Q: What does HSE06 give for a neutral Ag interstitial in Cs2ScAgF6 [Fm-3m] (40-atom cell, from the pure elements) (remark: doubtful: it includes the strain energy of another functional's geometry)?
A: The formation energy E_f is 4.66 eV.

Q: What does PET-OMat-S (machine-learned potential) give for the CrSnAgSe₃(010) surface [Cmcm] (slab thickness = 7.2 Å)?
A: The γ_surf is 0.16 J m⁻².

Q: What does rev-vdW-DF2 give for ordered SrTe₀.₇₅Se₁.₂₅ [P1] (remark: doubtful: it includes the strain energy of another functional's geometry)?
A: The formation energy referenced to the C2/c phases of SrSe₂ and SrTe₂ is -1.619 meV per atom.

Task: estimate the PET-OMat-S (machine-learned potential) result for Nb₂TaTi₃Ge₄ [Amm2].
Answer: polycrystalline transverse sound velocity 3.183 km s⁻¹ and Debye temperature (elastic) 414.4 K

Q: What does HSE06 give for Ag₅Pt [P4/mmm]?
A: The DOS within ~0.4 eV of E_F is 0.283 states/eV per atom.

Task: estimate the r2SCAN result for the ZnMg₂O₃(100) surface [Cmc2₁] (slab thickness = 9.8 Å).
Answer: γ_surf 1.56 J m⁻²

Q: What does r2SCAN give for H substituting for O (site 1 of 2) in Al2O3 [Pbcn] (1 in 24)?
A: The theoretical max. energy gap near E_F is 4.841 eV and the theoretical electronic gap between occupied and empty levels is 1.182 eV.
In experiments on undoped Al2O3 (α, R-3c), the band gap is 8.7 eV (single crystal).

Q: What does r2SCAN+SOC give for the ordered Ba₀.₅Sr₀.₅PtGa(112̄0) surface [P3̄m1] (slab thickness = 8.7 Å)?
A: The DOS within ~0.2 eV of E_F is 0.617 states/eV per atom.

Q: What does LDA give for a neutral Al-on-P antisite (site 2 of 4) in Ga5AlP6 [Pmm2] (24-atom cell, from the pure elements) (remark: doubtful: it includes the strain energy of another functional's geometry)?
A: The formation energy E_f is 2.73 eV.

Q: What does PET-MAD-S 1.6 (machine-learned potential) give for LuRbFr₂F₆ [Fm3̄m]?
A: The bulk modulus is 35 GPa.

Q: What does r2SCAN give for a neutral F vacancy (VF) (site 1 of 2) in AgPdRb₂F₆ [I4/mmm] (30 atoms per supercell)?
A: The DOS within ~0.4 eV of E_F is 0.223 states/eV per atom.

Task: estimate the BEEF-vdW result for Co substituting for Ni (4-fold site) in Sr2IrNi3Sn4 [P-4m2] (1 in 12) (remark: doubtful: it includes the strain energy of another functional's geometry).
Answer: substitution energy 0.51 eV

Task: estimate the PBEsol result for a (110)-oriented film of Zr₅NO₂ (slab thickness of about 10 Å, indexed in the ordered cell, O atoms nearest the surface replaced with S).
Answer: DOS within ~0.2 eV of E_F 0.704 states/eV per atom

Q: What does GFN1-xTB (tight binding) give for a neutral Si vacancy (VSi) (site 7 of 11) in Ge₄Si₁₁C [Cm] (32 atoms per supercell)?
A: The DOS within ~0.4 eV of E_F is 0.223 states/eV per atom.

Q: What does r2SCAN give for Al₂Nb₂Ti [P4/mbm]?
A: The a-axis length is 7.013 Å and the unit-cell edge length c is 3.458 Å.

Q: What does PBEsol give for ZrO2 [C2/m]?
A: The volume is 14.7 Å^3/atom.
When ZrO2 (P21/c) is measured, the volume is 11.73 Å³/atom (298 K, diffraction).

Q: What does r2SCAN give for a (010) film of Cr2O3 (about 8 Å thick, with Al for the outermost Cr)?
A: The CBM depth below vacuum is 3.68 eV.

Q: What does HSE06 give for Ta₃Zr₂C₅ [R3̄m]?
A: The DOS within ~0.4 eV of E_F is 0.226 states/eV per atom.

Q: What does LDA give for the AlZn₄(101̄1) surface [R3̄m] (slab thickness = 9.6 Å)?
A: The theoretical band gap E_g is 0.00 eV.

Task: estimate the PBEsol result for NaMg2AlS4 [I-42m].
Answer: volume 22.4 Å^3/atom

Q: What does r2SCAN+SOC give for a neutral Ta antisite on the Te site (TaTe) (site 2 of 3) in W₃TaS₅Te₃ [Pm] (24 atoms per supercell)?
A: The DOS within ~0.4 eV of E_F is 0.160 states/eV per atom.

Task: estimate the r2SCAN+SOC result for the In₂Ti₅Sb(100) surface [I4/mmm] (slab thickness = 10.4 Å) (remark: doubtful: it includes the strain energy of another functional's geometry).
Answer: γ_surf 1.46 J m⁻²

Q: What does HSE06 give for an In atom occupying a Sn lattice site (InSn) in SnAuZr₆ [Pm3̄] (1 of 4 replaced)?
A: The DOS within ~0.4 eV of E_F is 0.648 states/eV per atom.

Task: estimate the PBEsol result for B substituting for Al (site 3 of 3) in In4GaAl3N8 [P3m1] (1 in 9).
Answer: substitution energy 3.14 eV

Q: What does MS-B86bl give for the (11-20) surface of SrAuAs [P-6m2] (4.4 Å film)?
A: The CBM depth below vacuum is 2.68 eV.

Task: estimate the rVV10 result for an In atom occupying a Sn lattice site (InSn) in SnZrHf₂Se₈ [P3m1] (1 of 4 replaced).
Answer: substitution energy 0.29 eV

Task: estimate the HSE06 result for Sr3PbO5 [P-43m].
Answer: heat of formation -2.07 eV/atom

Q: What does PBEsol give for an Au atom occupying a Pt lattice site (AuPt) (next to 8 Cr and 4 Pt) in Pt₃Cr₅ [Cmmm] (1 of 12 replaced) (remark: doubtful)?
A: The DOS within ~0.4 eV of E_F is 0.833 states/eV per atom, the DOS spin polarization near E_F is 8.68 %, the total spin magnetic moment of the cell is 10.94 μ_B and the maximum atom-resolved spin moment is 2.366 μ_B.

Q: What does HSE06 give for a (0001)-oriented film of LaBr₃ (t ≈ 11 Å, outermost Br atoms replaced with Cl)?
A: The valence band maximum below the vacuum level is 6.94 eV.

Q: What does PBEsol give for WTa [P1̄]?
A: The DOS within ~0.4 eV of E_F is 0.694 states/eV per atom.

Q: What does PBEsol give for a Bi atom occupying a Pb lattice site (BiPb) in Pb₂SrTe₃ [C2/m] (1 of 10 replaced)?
A: The theoretical max. energy gap near E_F is 1.004 eV and the theoretical electronic gap between occupied and empty levels is 0.000 eV.

Q: What does PBEsol give for a (100)-oriented film of FeMnBaP₂ (t ≈ 8 Å, outermost Mn atoms replaced with Co)?
A: The DOS within ~0.2 eV of E_F is 0.695 states/eV per atom, the DOS spin polarization near E_F is -8.57 % and the maximum atom-resolved spin moment is 1.775 μ_B.